PET-OMAD-S+D3(BJ) (machine-learned potential) gives ordered Mg<sub>0.375</sub>Cd<sub>0.625</sub>S (Pm, no. 6) a θ<sub>D</sub> from the mean sound velocity of 232.0 K.

LAK gives Al<sub>4</sub>Co<sub>2</sub>NiRh (P4/mmm, no. 123) a density of states within about 0.4 eV of the Fermi energy of 0.322 states/eV per atom, a spin polarization near the Fermi level of 8.26 % and a maximum local spin moment of 0.918 μ_B.

r2SCAN meta-GGA predicts that neutral W on the Te site (WTe) (site 4 of 4) in MoSe<sub>4</sub>Te<sub>4</sub>W<sub>3</sub> (Pm, no. 6) (24-atom cell) has a calculated electronic gap between occupied and empty levels of 0.043 eV.

PBEsol+D3(BJ) gives a neutral missing Si atom (VSi) (site 2 of 3) in ordered Si<sub>1.5</sub>Ge<sub>1.5</sub>N<sub>4</sub> (Pm, no. 6) (28-atom cell) a total magnetization of the cell of 3.998 μ_B and a maximum local spin moment of 0.339 μ_B.

revPBE+D3 gives neutral O in an interstitial position (O<sub>i</sub>) in ordered Al<sub>0.75</sub>In<sub>0.25</sub>Sb (P-43m, no. 215) (32-atom cell, from the pure elements) (remark: doubtful: it includes the strain energy of another functional's geometry) a defect formation enthalpy ΔH<sub>f</sub> of -1.52 eV.

r2SCAN meta-GGA predicts that a (11-20)-oriented surface of Al<sub>2</sub>GaIn<sub>2</sub>P<sub>5</sub> (R3m, no. 160) (4.0 Å film) has a calculated energy gap of 2.37 eV.

SevenNet-0 (machine-learned potential) predicts that Mo<sub>2</sub>TaW<sub>3</sub> (Amm2, no. 38) has a formation energy per atom of -0.14 eV atom⁻¹.

EAM (force field) predicts that MoW<sub>6</sub> (P-1, no. 2) has a cell volume per atom of 15.9 Å³ per atom.

DFT-LDA predicts that MnNiTe<sub>2</sub> (R3m, no. 160) has a density of states within about 0.2 eV of the Fermi energy of 0.473 states/eV per atom, a ⟨v<sub>F</sub>⟩ of 4.247 10⁵ m/s, a spin polarization near the Fermi level of 33.47 % and a maximum local spin moment of 3.694 μ_B.

BLYP gives a (11-20)-oriented surface of BiPdPtSb (P3m1, no. 156) (8.4 Å film) a vacuum work function of 3.91 eV.

DFT (PBEsol) predicts that dibismuth triselenide (Bi<sub>2</sub>Se<sub>3</sub>) (Pnma, no. 62) has a cell volume per atom of 27.4 Å³ per atom. In the lab, it shows a volume of 28.11 Å³/atom (diffraction).

DFT (PBE) predicts that In on the Sn site (InSn) in a sheet of Sb<sub>2</sub>SnTe<sub>4</sub> (1 in 4) (remark: doubtful) has a total magnetization of the cell of 0.000 μ_B and a maximum local spin moment of 0.000 μ_B.

PBE+D3 gives neutral In on the Ga site (InGa) in GaInNSb (R3m, no. 160) (28-atom cell) a density of states within about 0.4 eV of the Fermi energy of 0.241 states/eV per atom.

DFT (PBEsol) predicts that a neutral Zn vacancy (site 1 of 3) in CdHgZn3S5 (Cm) (30-atom cell, from the pure elements) has a defect formation enthalpy ΔH<sub>f</sub> of 3.93 eV.

SevenNet-0 (machine-learned potential) predicts that ordered Al<sub>0.25</sub>In<sub>0.75</sub>P (P-43m, no. 215) has a G<sub>Hill</sub> of 28.48 GPa, a Young's modulus (Voigt–Reuss–Hill average) of 73.87 GPa, a mixing enthalpy with respect to F-43m AlP and F-43m InP of 5.904 meV atom⁻¹, a ν (Hill average) of 0.297, a Vickers hardness (empirical model) of 4.301 GPa and a longitudinal wave speed c<sub>L</sub> in a polycrystal of 4.887 km s⁻¹.

HSE06+D3(BJ) gives Ga2AlAs2Sb (P3m1) a calculated minimum vertical band gap of 0.500 eV.

EAM (force field) predicts that gold (Au) (Fm-3m, no. 225) has a cell volume per atom of 17.0 Å³ per atom. As measured, it has a volume of 16.96 Å³/atom (diffraction).

DFT (PBE) gives ditantalum pentoxide (Ta<sub>2</sub>O<sub>5</sub>) (Pmmn, no. 59) a formation energy per atom of -2.88 eV atom⁻¹. Experimentally, Ta2O5 (β) has a formation enthalpy of -489 kcal/mol, or -3.029 eV/atom (powder, 298.15 K, combustion bomb calorimetry).

DFT (PBE) predicts that a (10-10)-cut slab of metallic silver (Ag) (about 10 Å thick) has a density of states within about 0.2 eV of the Fermi energy of 0.288 states/eV per atom.

PBE+rVV10L predicts that orthorhombic GeS (Pnma) has a cell volume per atom of 20.8 Å³ per atom. Measurements on GeS (Pnma) find a volume of 20.48 Å³/atom (diffraction).

r²SCAN+rVV10 gives a (001)-oriented surface of C2/c iron(II) metasilicate clinopyroxene (9.9 Å film) an E<sub>vac</sub> − E<sub>CBM</sub> of 4.61 eV.

DFT (PBE) gives LuNi<sub>3</sub>Sb<sub>3</sub>Y<sub>2</sub> (P3m1, no. 156) a C<sub>33</sub> of 159.4 GPa, a C<sub>44</sub> of 63.60 GPa, a ν (Hill average) of 0.243, a longitudinal wave speed c<sub>L</sub> in a polycrystal of 4.663 km s⁻¹, a polycrystalline shear wave velocity of 2.716 km s⁻¹ and a θ<sub>D</sub> from the mean sound velocity of 324.4 K.

PBE+D3(BJ) gives a nanosheet of InSbTe<sub>3</sub> (R3m, no. 160) (2 layers) (remark: doubtful) a density of states within about 0.2 eV of the Fermi energy of 0.118 states/eV per atom.

DFT (PBE) predicts that a (11-20)-oriented surface of wurtzite tin monocarbide (10.7 Å film, hydrogen-capped) has a calculated minimum vertical band gap of 1.955 eV.

DFT (PBEsol) gives MoO<sub>12</sub>Te<sub>2</sub>W (P4/mmm, no. 123) (remark: doubtful: the gap is so narrow that the bands may be inverted) an average electron effective mass of 0.24 m_e.

EAM (force field) predicts that Cu<sub>2</sub>NiPt (Pmm2, no. 25) has a K<sub>0</sub> of 170 GPa.

DFT-LDA predicts that a nanosheet of rhombohedral bismuth(III) iodide (3 layers) has a VBM depth below vacuum of 6.45 eV. Experiment gives BiI3 (R-3) an ionisation energy of 6 eV (film, ultraviolet photoelectron spectroscopy).

DFT (PBE) gives Ru on the Co site (RuCo) in D019 Co<sub>3</sub>Mo (1 in 18) a lattice parameter a of 5.129 angstrom, a unit-cell parameter c of 4.106 angstrom, an average nearest-neighbor distance at the 12-coordinate dopant site of 2.574 angstrom and a change in cell volume per atom of 1.544 %.

PET-OMAD-S (machine-learned potential) predicts that a (010)-oriented surface of C<sub>4</sub>MoZr<sub>3</sub> (C2/m, no. 12) (4.9 Å film) has a surface energy of 3.24 J m-2.

DFT (PBEsol) predicts that Ga on the Si site (GaSi) in orthorhombic tridymite (silicon(IV) oxide) (C222<sub>1</sub>, no. 20) (1 in 12) has a total magnetization of the cell of 1 μ_B and a maximum local spin moment of 0.131 μ_B.

PET-MAD-S 1.6+D3(BJ) (machine-learned potential) gives Cs<sub>2</sub>NbO<sub>12</sub>SbW<sub>2</sub> (C2/m, no. 12) a θ<sub>D</sub> from the mean sound velocity of 488.0 K.

r2SCAN meta-GGA predicts that neutral Hf on the Sn site (HfSn) in Hf<sub>2</sub>O<sub>8</sub>SiSn (I-4m2, no. 119) (48-atom cell) has an average outward displacement of the defect's nearest neighbors of 0.003 angstrom and a largest displacement magnitude among host-lattice atoms of 0.055 angstrom.